Calculated properties

TaZr5Hf2ON7 (space group No. 1), distant pair
functional: DFT (r2SCAN)
cell length a: 6.274 Å
cell length b: 6.332 Å
cell length c: 9.974 Å
shortest O···O pair distance d_min: 4.176 Å

InZr2C (space group No. 166), silver substitutional on indium, 1/7 substitution
functional: DFT (r2SCAN)
cell length a: 3.351 Å
cell length c: 22.51 Å
⟨d_NN⟩ (dopant site, 12-fold coordination): 3.220 Å
volume change per atom: -0.706 %

Al9Co2Sr (space group No. 191), iron substitutional on cobalt, 1/4 substitution
functional: DFT (r2SCAN)
cell length a: 7.877 Å
cell length c: 3.885 Å
⟨d_NN⟩ (dopant site, 9-fold coordination): 2.433 Å
volume change per atom: 0.335 %

WLuO4Cl (space group No. 2), tellurium substitutional on chlorine, 1/4 substitution
functional: DFT-PBEsol
cell length a: 6.106 Å
cell length b: 6.720 Å
cell length c: 6.838 Å
⟨d_NN⟩ (dopant site, 2-fold coordination): 2.990 Å
volume change per atom: 1.824 %

AlMn2B2 MAB phase, germanium substitutional on aluminum, 1/5 substitution
functional: DFT-PBEsol
cell length a: 2.881 Å
cell length b: 11.01 Å
cell length c: 2.784 Å
⟨d_NN⟩ (dopant site, 2-fold coordination): 2.316 Å
volume change per atom: 0.019 %

V4W3Mn (space group P4/mmm)
functional: DFT (r2SCAN)
cell length a: 3.018 Å
cell length c: 12.11 Å

rocksalt TaC (space group No. 225), rhodium substitutional on tantalum, 1/16 substitution
functional: DFT (r2SCAN)
cell length a: 4.459 Å
⟨d_NN⟩ (dopant site, 6-fold coordination): 2.236 Å
volume change per atom: -0.210 %

D019 Ir3W, palladium substitutional on iridium, 1/18 substitution
functional: DFT (r2SCAN)
cell length a: 5.511 Å
cell length c: 4.402 Å
⟨d_NN⟩ (dopant site, 12-fold coordination): 2.749 Å
volume change per atom: 0.141 %

WPt (space group Amm2)
functional: DFT (r2SCAN)
cell length a: 4.488 Å
cell length b: 8.471 Å
cell length c: 4.845 Å

InSiTe3, gallium substitutional on silicon in a sheet, 1/6 substitution
functional: DFT (r2SCAN)
cell length a: 7.105 Å
thickness excluding van der Waals radii: 3.855 Å
⟨d_NN⟩ (dopant site, 4-fold coordination): 2.537 Å
change in the in-plane area per atom: -0.371 %

BaAgSF (space group P4/nmm)
functional: hybrid DFT (HSE06)
cell length a: 4.256 Å
cell length c: 9.377 Å
ρ: 5.793 g/cm³
mean distance to the closest neighbouring atom: 2.661 Å
minimum interatomic distance: 2.635 Å

LaAl (space group Cmcm)
functional: DFT (r2SCAN)
cell length a: 9.481 Å
cell length b: 7.791 Å
cell length c: 5.751 Å

scheelite-type MoCaO4 (space group No. 88), vanadium substitutional on calcium, 1/8 substitution
functional: DFT (r2SCAN)
cell length a: 5.194 Å
cell length c: 11.37 Å
⟨d_NN⟩ (dopant site, 8-fold coordination): 2.403 Å
volume change per atom: -1.385 %

LaLiC2O6 (space group No. 15)
functional: hybrid DFT (HSE06)
cell length a: 10.17 Å
cell length b: 7.873 Å
cell length c: 6.922 Å

GeBi4Se7 (space group No. 164), lead substitutional on bismuth (site 2 of 2), 1/12 substitution
functional: r²SCAN+rVV10
cell length a: 4.113 Å
cell length c: 22.67 Å
⟨d_NN⟩ (dopant site, 6-fold coordination): 3.022 Å
volume change per atom: -0.892 %

Pd13Te3 (space group Fd-3m), Br substituting for Te (site 2 of 2), 1 in 6
functional: DFT (r2SCAN)
cell length a: 12.79 Å
⟨d_NN⟩ (dopant site, 8-fold coordination): 2.764 Å
volume change per atom: -0.023 %

Ni2Hf2Si3 (space group No. 11), germanium substitutional on silicon (3-fold site), 1/12 substitution
functional: DFT (r2SCAN)
cell length a: 3.832 Å
cell length b: 6.382 Å
cell length c: 8.466 Å
⟨d_NN⟩ (dopant site, 3-fold coordination): 2.367 Å
volume change per atom: 0.627 %

Rh2Pt2Ca3Ge4 (space group No. 12), silicon substitutional on germanium (3-fold site), 1/12 substitution
functional: DFT (r2SCAN)
cell length a: 5.909 Å
cell length b: 24.75 Å
cell length c: 4.186 Å
⟨d_NN⟩ (dopant site, 3-fold coordination): 2.345 Å
volume change per atom: -0.342 %

2H-ZnSe, germanium substitutional on zinc, 1/18 substitution
functional: hybrid DFT (HSE06)
cell length a: 4.047 Å
cell length c: 6.661 Å
⟨d_NN⟩ (dopant site, 4-fold coordination): 2.687 Å
volume change per atom: 1.851 %

PtCoFe2 (space group No. 119)
functional: DFT (r2SCAN)
cell length a: 3.635 Å
cell length c: 7.718 Å

PbSnS2 (space group P1), In substituting for Sn (site 3 of 3), 1 in 6
functional: DFT-PBEsol
cell length a: 4.101 Å
cell length b: 7.103 Å
cell length c: 10.83 Å
⟨d_NN⟩ (dopant site, 6-fold coordination): 2.804 Å
volume change per atom: -0.685 %

δ-Ni2Al3 (space group P-3m1)
functional: DFT (r2SCAN)
cell length a: 4.002 Å
cell length c: 4.862 Å
ρ: 4.884 g/cm³
mean distance to the closest neighbouring atom: 2.420 Å
mean interatomic distance between nickel and its 11 nearest neighbouring atoms: 2.528 Å
measured: a = 4.036, c = 4.9 Å, density 4.787 g/cm³ (X-ray)

InIr2Zr (space group No. 139)
functional: DFT (r2SCAN)
cell length a: 4.328 Å
cell length c: 7.296 Å
ρ: 14.35 g/cm³
mean distance to the closest neighbouring atom: 2.830 Å
minimum interatomic distance: 2.830 Å

In9Rh2Ba (space group No. 191), germanium substitutional on indium (10-fold site), 1/18 substitution
functional: DFT (r2SCAN)
cell length a: 8.919 Å
cell length c: 4.293 Å
⟨d_NN⟩ (dopant site, 10-fold coordination): 3.103 Å
volume change per atom: -0.375 %

Sr2BN2F (space group No. 62), aluminum substitutional on boron, 12.5% Al substitution
functional: hybrid DFT (HSE06)
cell length a: 9.871 Å
cell length b: 3.914 Å
cell length c: 10.42 Å
⟨d_NN⟩ (dopant site, 2-fold coordination): 1.704 Å
volume change per atom: 2.043 %

Sn2SrBaSe4 (space group No. 10), phosphorus substitutional on selenium (next to 1 Ba, 3 Sn and 2 Sr), 1/16 substitution
functional: DFT-PBEsol
cell length a: 7.547 Å
cell length b: 4.364 Å
cell length c: 7.571 Å
⟨d_NN⟩ (dopant site, 6-fold coordination): 2.984 Å
volume change per atom: -0.925 %

tetragonal HfSrO3 (space group No. 140), sodium substitutional on hafnium, 12.5% Na substitution
functional: DFT (r2SCAN)
cell length a: 5.748 Å
cell length c: 8.316 Å
⟨d_NN⟩ (dopant site, 6-fold coordination): 2.186 Å
volume change per atom: 1.115 %

delafossite InCuO2, palladium substitutional on copper, 1/7 substitution
functional: DFT (r2SCAN)
cell length a: 3.297 Å
cell length c: 17.59 Å
⟨d_NN⟩ (dopant site, 2-fold coordination): 2.033 Å
volume change per atom: 0.338 %

GdNiO3 (space group R-3c)
functional: DFT-PBEsol
cell length a: 5.376 Å
cell length c: 12.41 Å

Cu2CdSiS4 (space group I-42m)
functional: hybrid DFT (HSE06)
cell length a: 5.473 Å
cell length c: 10.38 Å

defect chalcopyrite Al2HgTe4
functional: DFT (r2SCAN)
cell length a: 6.230 Å
cell length c: 11.89 Å
measured: a = 6.004, c = 12.11 Å (defect chalcopyrite (uncertain), 298 K)

Ni5Pd4Fe2Mn (space group No. 123)
functional: DFT-PBEsol
cell length a: 3.687 Å
cell length c: 10.82 Å